Computed values

Task: estimate the r²SCAN result for ScTa3C4 (No. 221).
Answer: formation energy -0.78 eV per atom

Task: estimate the PBE result for Cr3Te4 (C2/m).
Answer: maximum magnetic moment on an individual atom 3.38 μB, μ_0M_s 0.67 T, absolute value of the spin polarization at EF 96 % and lowest energy among non-FM spin configurations, referenced to FM 28 meV per magnetic atom
Experimentally, it has an ordered moment of 2.68 μB (monoclinic, single crystal, for Cr, 3 K, field-dependent magnetization M(H)) and a saturation moment per atom of 0.986 μB (monoclinic).